Computed values

crystal, symmetry, case, functional, remark, result, experimental value
ZrTiO4, Cm, -0.8% uniaxial strain along [010], PBEsol, -, cell length a 12.84 angstrom; b-axis length 3.834 angstrom; cell parameter along the c axis 6.790 angstrom; crystallographic density Dx 4.227 g/cc; average nearest-neighbour interatomic distance 1.910 angstrom; shortest O nearest-neighbour distance 1.740 angstrom, "unstrained ZrTiO4 (orthorhombic, Pbcn): density = 5.15 g/cm³ (theoretical density from unit cell)"
aluminum antimonide (AlSb), "R-3m, no. 166", -, PBE, -, average DOS within approximately ±0.2 eV of the Fermi level 0.538 states/eV per atom; Fermi velocity averaged over the Fermi surface 13.11 10⁵ m/s; elastic stiffness coefficient c11 48.53 GPa; elastic stiffness coefficient c12 58.44 GPa; elastic stiffness coefficient c13 56.72 GPa; elastic stiffness coefficient c33 51.01 GPa, -
zinc-blende InP, -, -, PBEsol, doubtful, low-frequency dielectric constant 15.1, "static permittivity = 12.5 (300 K, semi-insulating, microwave transmission interference)"
silver copper bromide (AgCuBr2), "P3m1, no. 156", -, r²SCAN, -, ΔEf -0.46 eV per atom, -
PbF2, Fm-3m, -, LDA, -, calculated smallest direct gap 4.412 eV, band gap = 5.0 eV (cubic)
GaAl2NP2, I-4m2, -, r²SCAN, -, calculated smallest direct gap 0.739 eV, -
hafnium oxide (HfO2), "C2/m, no. 12", -0.8% biaxial strain in the (100) plane, PBE, -, cell volume per atom 14.5 A^3/atom, unstrained HfO2 (P21/c): volume = 11.53 Å³/atom (diffraction)
Ge2ZrNbO6, "Pmm2, no. 25", -, revPBE, -, average DOS within approximately ±0.2 eV of the Fermi level 0.223 states/eV per atom, -
Mn3Sn, P63/mmc, +1.6% biaxial strain in the (0001) plane, PET-OMat-S (machine-learned potential), -, cell volume per atom 13.4 A^3/atom, -
BaGaGeH, P3m1, +4.5% biaxial strain in the (11-20) plane, PET-OMat-S (machine-learned potential), -, frequency of the lowest Γ-point optical mode (negative values denote imaginary frequencies) 79.37 cm-1, -
SnHfSiO6, P2, at 4.5 GPa, GLLB-SC, -, calculated energy band gap 6.94 eV, -
TlO4Cl, "F-43m, no. 216", +0.75% biaxial strain in the (110) plane, HSE06@PBE, -, calculated energy band gap 6.21 eV, -
TaMoSe4, P2/m, at 1 GPa, rev-vdW-DF2, -, cell length a 5.843 angstrom; b-axis length 3.385 angstrom; cell parameter along the c axis 6.239 angstrom; crystallographic density Dx 7.978 g/cc; average nearest-neighbour interatomic distance 2.569 angstrom; shortest Se nearest-neighbour distance 2.560 angstrom, -
GeSn2S3Se3, Cm, -, r²SCAN+rVV10, doubtful, hole effective mass (harmonic mean over directions) 0.873 m0, -
TiGeO4, "P-4m2, no. 115", -, PBE, -, crystallographic density Dx 4.986 g/cc; average nearest-neighbour interatomic distance 1.865 angstrom; cell length a 3.323 angstrom; cell parameter along the c axis 5.565 angstrom; Ti-site bond length averaged over the 4 nearest neighbours 1.864 angstrom, -
Hf-Fe-Ga compound HfFe6Ga6, "Immm, no. 71", -, LDA, -, cell volume per atom 12.7 A^3/atom, -
hcp Ir, -, -, RPBE, -, cell volume per atom 14.8 A^3/atom, Ir (Fm-3m): volume = 14.15 Å³/atom (diffraction)
RbCuO, I4/mmm, started as I4/m, r²SCAN, -, total energy with respect to the I4/mmm structure 0.00 meV per atom, -
h-BN, P63/mmc, +3% uniaxial strain along [11-20], rev-vdW-DF2, without LO-TO splitting, top zone-centre optical mode 1308 cm-1, "unstrained BN (hexagonal, P63/mmc): highest zone-centre phonon = 1370 cm⁻¹ (Lorentz oscillator parameters from literature infrared data)"
silver indium telluride (AgInTe2), "P4/mmm, no. 123", -, PBEsol, -, cell volume per atom 26.2 A^3/atom, AgInTe2 (I-42d): volume = 33.02 Å³/atom (diffraction)
In4PAsSb2, "Cm, no. 8", +3% biaxial strain in the (001) plane, MACE-MPA-0 (machine-learned potential), -, cell volume per atom 32.8 A^3/atom, -
cesium sodium indium chloride (Cs2NaInCl6), "P4/mmm, no. 123", at 8 GPa, LDA, doubtful, hole effective mass (harmonic mean over directions) 1.403 m0, -
strontium zirconium titanium oxide (Sr2ZrTiO6), "P4/mmm, no. 123", at 15 GPa, PBE, doubtful, hole effective mass (harmonic mean over directions) 1.252 m0, -
RuPdSi2, P21, -, SevenNet-l3i5 (machine-learned potential), -, cell volume per atom 13.5 A^3/atom, -
tungsten telluride (WTe2), "Pmn21, no. 31", +1% uniaxial strain along [010], PBE, -, average DOS within approximately ±0.4 eV of the Fermi level 0.298 states/eV per atom, -
copper fluoride (CuF), "P63/mmc, no. 194", -, PBEsol, -, cell volume per atom 13.4 A^3/atom, -
MgCu2, Fd-3m, at 15 GPa, PBEsol, -, cell volume per atom 12.5 A^3/atom, MgCu2 (Fd-3m) at ambient pressure: volume = 14.42 Å³/atom (diffraction)
Li2CS3, P63/mcm, -, AM05, without LO-TO splitting, top zone-centre optical mode 902 cm-1, -
LiMg, P-6m2, +1.5% biaxial strain in the (10-10) plane, CHGNet 0.3.0 (machine-learned potential), without LO-TO splitting, top zone-centre optical mode 253 cm-1, -
niobium molybdenum telluride (NbMoTe4), "P-6m2, no. 187", -1.5% uniaxial strain along [11-20], rVV10, -, cell volume per atom 27.1 A^3/atom, -
AlGaNP, "R3m, no. 160", at 2 GPa, PBE, -, cell volume per atom 15.6 A^3/atom, -
samarium nickel silicide (Sm5Ni17Si8), "Amm2, no. 38", -, PBE, -, ΔEf -0.65 eV per atom, -